Simulation summary

orthorhombic ZnSnN2 [Pna21], (010) surface, 10.1 Å film / LAK / EA: 4.8 eV
Ru2CuAl3 [Cmmm] / BEEF-vdW / mean atomic volume: 14 Å3/atom
monoclinic AlSc2Y3N6 [C2/m], (010) facet, 14.7 Å thick film / DFT-LDA / ionisation energy: 3.2 eV
monoclinic Co2Ir [C2/m], (001) facet, 17.5 Å thick film / PBEsol+DMFT / maximum long-time d-shell magnetic moment in the paramagnetic phase: 0.922 Bohr magnetons / largest equal-time local magnetic moment of any d shell: 1.687 Bohr magnetons / m*/m_band: 2.027
monoclinic ScBaNaSi2O7 [P2_1/m], neutral oxygen vacancy defect (site 4 of 5), 24-site supercell, all Δμ = 0 relative to the elemental phases / SOGGA11 / E_f: 5.2 eV
tetragonal TaTiC2 [P4mm], vanadium atom occupying a tantalum lattice site (site 3 of 3), 1-in-12 replacement / r2SCAN meta-GGA / DOS within ~0.4 eV of EF: 0.284 states/eV per atom
tetragonal Ni2ErGe2 [I4/mmm] / DFT (PBEsol) / magnetization M: 0.5 μB/atom
tetragonal elemental rubidium [I4/mmm] / WC (remark: doubtful: it relaxed to a cell whose proportions differ from the given one's by over 8%) / mean atomic volume: 72 Å3/atom [lab value: Rb (Im-3m): volume 88.14 Å³/atom (77 K, diffraction)]
monoclinic Bi2ZnO4 [C2/m] / r2SCAN meta-GGA / calculated minimum direct band gap: 2.504 eV
triclinic Ag4Te11SI4 [P1], intermediate pair / SOGGA (remark: doubtful: it includes the strain energy of another functional's geometry) / pair association energy (negative favors association): -0.039 eV
hexagonal ZnCu3Mg2 [P6_3/mmc], neutral zinc antisite on the magnesium site, 36-site supercell, all Δμ = 0 relative to the elemental phases / SG4 (remark: doubtful: it includes the strain energy of another functional's geometry) / E_f: 0.4 eV
monoclinic Cu2NaH2Se2O10 [C2/m], neutral oxygen vacancy defect (site 1 of 4), supercell of 34 atoms / r2SCAN meta-GGA / highest spin magnetic moment among all atomic sites: 0.343 Bohr magnetons
Y3NiTe [P21/m] / DFT (PBEsol) / ΔEf: -0.8 eV/atom
trigonal ordered In0.25Al0.75As0.875Sb0.125 [P3m1], silicon atom occupying an aluminum lattice site (site 1 of 6), 1-in-18 replacement / rMS-RPBEl (remark: doubtful) / net μ_spin per cell: 0.291 Bohr magnetons / highest spin magnetic moment among all atomic sites: 0.038 Bohr magnetons
trigonal Zn2Cd4S3Te3 [P3m1], neutral cadmium self-interstitial, 36-site supercell, all Δμ = 0 relative to the elemental phases / r2SCAN meta-GGA / E_f: 2.0 eV
Mg4In3 [P63/m], (0001) surface, 10.6 Å film / HSE06 hybrid DFT (remark: doubtful: it includes the strain energy of another functional's geometry) / γ_surf: 0.4 J m⁻²
trigonal SnGeSe3 [P-31m], two-dimensional crystal, layer count 2 / r²SCAN+rVV10 / calculated band-gap energy: 0.0 eV
Mn2Ni4Zn3 [C2/m], (001) surface, 7.4 Å film / r2SCAN meta-GGA / electron work function: 4.3 eV
YPtPdIn, (110) film, about 12 Å thick, with Cd for the outermost In / DFT (PBEsol) / electron work function: 3.7 eV
MoIr3 [P63/mmc], (0001) surface, 6.6 Å film / DFT (PBEsol) / γ_surf: 2.9 J m⁻²
orthorhombic Ga3In3As2Sb4 [C222] / HSE06 hybrid DFT / DOS within ~0.4 eV of EF: 0.340 states/eV per atom
Na3TaS4 [I-42m] / DFT (PBEsol) / calculated band-gap energy: 2.7 eV
PbGeTeO6 [P312], (11-20) surface, 10.2 Å film / DFT (PBEsol) / γ_surf: 0.9 J m⁻²
orthorhombic Ti5NbSi6 [Immm] / r2SCAN meta-GGA / unit cell dimension a: 3.593 Å / b: 4.280 Å / length of lattice vector c: 22.83 Å